{"formula": "ZnSe", "sg": "No. 186", "case": "lattice fixed to that of ZnS", "xc": "DFT-PBE", "remark": "without LO-TO splitting", "highest optical phonon frequency at Γ [cm⁻¹]": 264, "observed": "unstrained ZnSe (zinc blende, F-43m): highest zone-centre phonon = 205 cm⁻¹ (powder, 300 K, Raman scattering)"}
{"formula": "B2 RhAl", "sg": "Pm-3m", "xc": "AM05", "cell volume per atom [A^3/atom]": 13.2}
{"formula": "InBP2", "sg": "No. 160", "xc": "DFT-PBE", "remark": "doubtful: the gap is so narrow that the bands may be crossed or inverted", "computed direct band gap [eV]": 0.192}
{"formula": "La2CoTiO6", "sg": "Fm-3m", "xc": "rev-vdW-DF2+U", "computed band-gap energy [eV]": 0.00}
{"formula": "Au2CuSn3", "sg": "No. 12", "xc": "MACE-MPA-0 (machine-learned potential)", "bulk modulus B_0 [GPa]": 73}
{"formula": "B2 TiOs", "sg": "Pm-3m", "xc": "DFT-PBEsol", "cell volume per atom [A^3/atom]": 14.3, "observed": "volume = 14.61 Å³/atom (diffraction)"}
{"formula": "Ba2ZrPbO6", "sg": "I4/m", "case": "+1.6% biaxial strain in the (001) plane", "xc": "DFT-PBEsol", "remark": "without LO-TO splitting", "highest optical phonon frequency at Γ [cm⁻¹]": 709}
{"formula": "TiNBr", "case": "sheet", "xc": "PET-OMat-S (machine-learned potential)", "lowest Γ-point phonon frequency excluding acoustic modes (imaginary reported as negative) [cm⁻¹]": 60.44}
{"formula": "beta-TaNO", "sg": "P21/c", "xc": "DFT-PBE", "remark": "doubtful", "harmonic mean of the directional hole effective masses [m_0]": 1.222}
{"formula": "SnGe2O6", "sg": "No. 21", "xc": "mBJ", "remark": "doubtful", "harmonic mean of the directional hole effective masses [m_0]": 5.491}
{"formula": "MgY2NiCd", "sg": "No. 65", "xc": "PET-OMat-S (machine-learned potential)", "remark": "without LO-TO splitting", "highest optical phonon frequency at Γ [cm⁻¹]": 210}
{"formula": "TlPbI3", "sg": "No. 221", "xc": "PBE+D3", "computed band-gap energy [eV]": 1.18, "observed": "TlPbI3 (Cmcm): band gap = 2.25 eV (single crystal)"}